formula, space group, system, method, remark, result, experiment
rhombohedral titanous fluoride, -, -, LDA, in its own antiferromagnetic order, net magnetization 0.00 Bohr magnetons per atom, -
bismuth orthogermanate, I-43d, geometry optimized with r2SCAN, r²SCAN0, -, computed band gap 6.02 eV, "band gap 4.1 eV (eulytite, 298 K, approximate)"
Al1 C3 Ta4, P63/mmc, -, PBE, -, lattice parameter a 3.138 angstrom; unit-cell edge length c 24.243 angstrom, "a = 3.112, c = 24.111 Å (293 K, diffraction)"
Na2Mg(CO3)2, R-3, -, optB86b-vdW, -, formation energy from the elements -2.01 eV atom⁻¹, -